{"formula": "wurtzite ZnO", "sg": "P63mc", "xc": "HSE06", "calculated band gap [eV]": 2.53, "experimental value": "band gap 3.4 eV (wurtzite, 300 K)"}
{"formula": "Rb2ZnTiSe4", "sg": "No. 5", "xc": "at 0 K, r²SCAN", "largest clamped Pockels coefficient r [pm/V]": 2.81, "largest clamped n³r [pm/V]": 23.7, "largest clamped n³r over the permittivity along the field [pm/V]": 2.95}
{"formula": "MoFeP2", "sg": "No. 194", "xc": "r²SCAN, for the best-conducting or the mean polarisation", "energy of the lowest plasmon for the best-conducting or the mean polarisation [eV]": 22.76}
{"formula": "LiInTe2", "sg": "P3m1", "xc": "r²SCAN+rVV10", "formation energy [eV per atom]": -0.64}
{"formula": "Cs2MgGeSe4", "sg": "No. 121", "xc": "at 0 K, r²SCAN+rVV10", "largest clamped Pockels coefficient r [pm/V]": 3.09, "largest clamped n³r [pm/V]": 29.7, "clamped n³r over the permittivity along the field in the best direction [pm/V]": 4.28}
{"formula": "KCdSn3", "sg": "No. 107", "xc": "r²SCAN, for the best-conducting or the mean polarisation", "remark": "above a zero of ε1 at 2.05 eV that is too damped to count", "energy of the lowest plasmon for the best-conducting or the mean polarisation [eV]": 10.87}
{"formula": "D023 ZrAl3", "xc": "r²SCAN", "width of the hyperbolic range of photon energy [eV]": 0.00, "lightness L*": 81, "least plasma energy over polarisations [eV]": 3.52}
{"formula": "MgGa2Ge2O8", "sg": "P-3", "xc": "r²SCAN", "volume [Å³ per atom]": 12.7}
{"formula": "SnI2", "sg": "C2/m", "xc": "optB86b-vdW", "formation energy [eV per atom]": -0.49, "experimental value": "formation enthalpy -143.5 kJ/mol (298 K)"}
{"formula": "Ga3BO6", "sg": "No. 33", "xc": "r²SCAN", "density [g/cm³]": 5.50, "energy above competing phases [meV/atom]": 93, "cohesive energy [eV/atom]": 5.30}
{"formula": "TlSe", "sg": "No. 166", "xc": "r²SCAN+rVV10", "volume [Å³ per atom]": 31.1, "experimental value": "TlSe (I4/mcm): volume 28.02 Å³/atom (diffraction)"}
{"formula": "ThGeO4", "sg": "No. 215", "xc": "r²SCAN", "remark": "without LO-TO splitting", "highest zone-center phonon frequency [cm⁻¹]": 916}